DFT results

Crystal & Space group & System & observed & Functional & Remark & Calculated energy band gap [eV] \\
\hline
tetragonal lanthanum copper oxysulfide & No. 129 & - & band gap = 3.1 eV & HSE06+D3 & - & 2.88 \\
chalcopyrite silver aluminum disulfide & No. 122 & geometry optimized with r2SCAN & band gap = 3.13 eV (single crystal, room-temperature gap) & HSE06 with spin-orbit coupling & - & 3.15 \\
half-Heusler LiCdP & - & geometry optimized with r2SCAN & band gap = 1.3 eV (half-Heusler) & PBEsol with ACBN0's U's & - & 1.56 \\
tetragonal lanthanum copper oxytelluride & No. 129 & geometry optimized with r2SCAN & band gap = 2.31 eV (293 K, optical absorption edge) & r²SCAN0 & - & 3.13 \\
monoclinic aluminium bromide & No. 14 & - & - & r²SCAN0 & - & 6.47 \\
rhombohedral gallium trifluoride & No. 167 & geometry optimized with r2SCAN & band gap = 9.8 eV & PBE0 & - & 8.51 \\
B1 strontia & - & geometry optimized with r2SCAN & band gap = 6.1 eV (rocksalt, powder, O K-edge XES and XAS) & HSE06 & - & 4.79 \\
orthorhombic Tb$_4$GaSbS$_9$ & No. 41 & geometry optimized with r2SCAN & band gap = 2.44 eV (orthorhombic) & G0W0@HSE06 & 4f levels left out & 3.69 \\
6H-Ba$_3$ZnSb$_2$O$_9$ & - & - & - & r²SCAN0 & - & 5.65 \\
layered perovskite strontium pyroniobate & No. 36 & - & band gap = 3.9 eV (layered perovskite) & HSEsol & - & 4.14 \\
titanite (calcium titanosilicate) & No. 15 & - & - & HSE06 & - & 4.73 \\
trigonal manganese diiodide & No. 164 & using the Hubbard-U-corrected r2SCAN-rVV10 structure & MnI2 (P-3m1): band gap = 4.4 eV (film, 1 layer, scanning tunnelling microscopy and spectroscopy) & r²SCANh & - & 3.16 \\
rhombohedral copper(I) chromite & No. 166 & - & band gap = 3.2 eV & PBE & - & 1.34 \\
orthorhombic Ba$_2$YGaTe$_5$ & No. 36 & geometry from r2SCAN plus rVV10 nonlocal correlation & band gap = 1.08 eV (powder, diffuse reflectance) & DD-r²SCANH & without spin–orbit coupling, which may invert its bands & 1.32 \\
kesterite-type copper zinc tin sulfide & - & geometry optimized with r2SCAN & - & HSE06 & - & 1.30 \\
trigonal barium magnesium tantalum oxide & No. 164 & geometry optimized with r2SCAN & - & an optimally tuned hybrid with spin-orbit coupling & - & 5.48 \\